intermetallic Cr4Al in I4/m / PBEsol (remark: without LO-TO splitting) / highest zone-center phonon 404 cm⁻¹
In2ScAl2N5 in I-4m2 / PET-OMAD-S (machine-learned potential) (remark: without LO-TO splitting) / highest zone-center phonon 709 cm⁻¹
intermetallic NiAl2 in Fm-3m, fixed NiSi2 cell / LDA (remark: without LO-TO splitting) / highest zone-center phonon 383 cm⁻¹
intermetallic CoPt5Cu4 in P4/mmm / PET-OMat-S (machine-learned potential) (remark: without LO-TO splitting) / highest zone-center phonon 231 cm⁻¹
Se2 Sn1 Te4 Zn5 in P3m1 / PET-MAD-S 1.6 (machine-learned potential) (remark: without LO-TO splitting) / highest zone-center phonon 206 cm⁻¹
intermetallic MoRuAl in P-6m2 / PBEsol (remark: without LO-TO splitting) / highest zone-center phonon 391 cm⁻¹
intermetallic CoPb2 in C2/m / PET-OMat-S (machine-learned potential) (remark: without LO-TO splitting) / highest zone-center phonon 173 cm⁻¹
Ag2In2Te3S in C2 / PET-OMAD-S (machine-learned potential) (remark: without LO-TO splitting) / highest zone-center phonon 278 cm⁻¹
TiNbRh6Pb4 in Cmmm / PBEsol (remark: without LO-TO splitting) / highest zone-center phonon 243 cm⁻¹
intermetallic CaNb2In4 in I4/mmm / rev-vdW-DF2 (remark: without LO-TO splitting) / highest zone-center phonon 206 cm⁻¹
W3CrO12 in Cm / PET-OMAD-S (machine-learned potential) (remark: without LO-TO splitting) / highest zone-center phonon 1023 cm⁻¹
intermetallic Au4In in I4/m / HSE06 (remark: without LO-TO splitting) / highest zone-center phonon 126 cm⁻¹
C14H8S6 in P21/c, at a pressure of 1 GPa / r2SCAN+D3(BJ) (remark: without LO-TO splitting) / highest zone-center phonon 3281 cm⁻¹
HfZr3Sb2As2 in P3m1 / SevenNet-0 (machine-learned potential) (remark: without LO-TO splitting) / highest zone-center phonon 192 cm⁻¹
Mo1 O6 Sb2 in Aea2 / PET-OMat-S (machine-learned potential) (remark: without LO-TO splitting) / highest zone-center phonon 883 cm⁻¹
C3 Fe1 S6 Ta6 in C2/m / MACE-MPA-0 (machine-learned potential) (remark: without LO-TO splitting) / highest zone-center phonon 572 cm⁻¹
I1 Li1 Ni1 O6 in P312 / PBEsol+U (remark: without LO-TO splitting) / highest zone-center phonon 692 cm⁻¹
Hg4Cu3 in I4/mmm / r²SCAN (remark: without LO-TO splitting) / highest zone-center phonon 181 cm⁻¹
intermetallic Y4Sc3 in I4/mmm / PBEsol (remark: without LO-TO splitting) / highest zone-center phonon 185 cm⁻¹
intermetallic Pt4NiCd in P4/mmm / LDA (remark: without LO-TO splitting) / highest zone-center phonon 254 cm⁻¹
CsAcSe2 (cesium actinium selenide) in P63/mmc / PBEsol (remark: without LO-TO splitting) / highest zone-center phonon 164 cm⁻¹
21H-silicon carbide in P3m1, (0001)-plane biaxial strain: -3% / PBEsol (remark: without LO-TO splitting) / highest zone-center phonon 986 cm⁻¹; vs measured: unstrained SiC (3-layer polytype, F-43m): highest zone-centre phonon = 795 cm⁻¹ (Raman)
Al1 Ga5 N2 P4 in P3m1 / PET-MAD-S 1.6 (machine-learned potential) (remark: without LO-TO splitting) / highest zone-center phonon 646 cm⁻¹
As2 Ga1 In3 Sb2 in Pmm2 / PBEsol (remark: without LO-TO splitting) / highest zone-center phonon 221 cm⁻¹